First-principles data

At the LDA level, Ta6CN2 [P312, No. 149] shows a density of states within about 0.4 eV of the Fermi energy of 0.304 states/eV per atom.

Experimentally, TaN (phase not stated) has a work function of 4.3 eV (film, approximate, gate metal). At the revPBE level, the (11-20) surface plane of theta-tantalum nitride [P-6m2, No. 187] (8.8 Å slab) shows a work function φ of 4.3 eV.

At the PBE level, an In substitutional on Ge in ordered Sn0.25Si0.625Ge0.125 [P3m1, No. 156] (substituted fraction x = 1/4) (remark: doubtful) shows a density of states within about 0.4 eV of the Fermi energy of 0.112 states/eV per atom.

Experiment gives YTaO4 (C2/c) a highest zone-centre phonon of 825 cm⁻¹ (powder, Raman at room temperature). According to SevenNet-l3i5 (machine-learned potential), YTaO4 [I-4m2] (remark: without LO-TO splitting) has a highest Γ-point phonon frequency of 684 1/cm.

At the r2SCAN level, a nanosheet of W2MoTe4Se2 shows a conduction-band effective mass of 0.41 m_0.

At the PBEsol level, neutral interstitial O in ordered Ge0.75Si0.25 [P3m1, No. 156] (32 atoms/cell) shows a maximum atomic displacement in the host lattice of 0.435 Å.

At the r2SCAN level, the (010) surface plane of Pb3Se2Te [P21/m, No. 11] (4.4 Å slab) (remark: doubtful: it includes the strain energy of another functional's geometry) shows a surface energy per unit area of 0.2 J/m2.

Experiment gives CdS (P63mc) an electron affinity of 4.5 eV (n-type). According to r2SCAN, the (110) surface plane of zinc-blende cadmium sulfide (18.5 Å slab) has a conduction band minimum below the vacuum level of 4.5 eV.

According to PBEsol, the (110) surface plane of Fe5PtNi4 [P4/mmm, No. 123] (3.6 Å slab) has an avg. NN distance rNN of 2.402 Å, an extent of the slab's atomic coordinates along the surface normal of 1.947 Å and a minimum distance between any two atoms of 2.377 Å.

According to r2SCAN, a neutral C vacancy (site 2 of 6) in TiSiC2 [P3m1, No. 156] (36 atoms/cell) has a total magnetic moment per cell of 1.999 μB and a largest local spin magnetic moment μ_spin of 0.286 μB.

According to HSE06, the (11-20) surface of PbAs2O6 [P-31m] (5.0 Å film) has a conduction band minimum below the vacuum level of 3.1 eV.

At the PBEsol level, CoRhCu2Al8 [P422, No. 89] shows an E_form of -0.4 eV per atom.

According to AM05, KAgNa2Ti2O6 [C2, No. 5] (remark: doubtful: the cell and its end members may not have kept one structure) has a formation energy referenced to the C2/c phases of KNaTiO3 and AgNaTiO3 of 3.700 meV atom⁻¹.

At the r2SCAN level, the (110) surface plane of CsCl-type CoTi (4.2 Å slab) (remark: doubtful) shows a density of states within about 0.2 eV of the Fermi energy of 0.722 states/eV per atom and a largest local spin magnetic moment μ_spin of 1.000 μB.

According to LDA, the (100) surface plane of ScIn3Te4 [I-42m, No. 121] (12.4 Å slab) has an ionization potential (IP) of 5.2 eV.

According to PBE+D3(BJ), YCl [R-3m] has a density of states within about 0.2 eV of the Fermi energy of 1.607 states/eV per atom and an average Fermi velocity of 0.871 10⁵ m/s.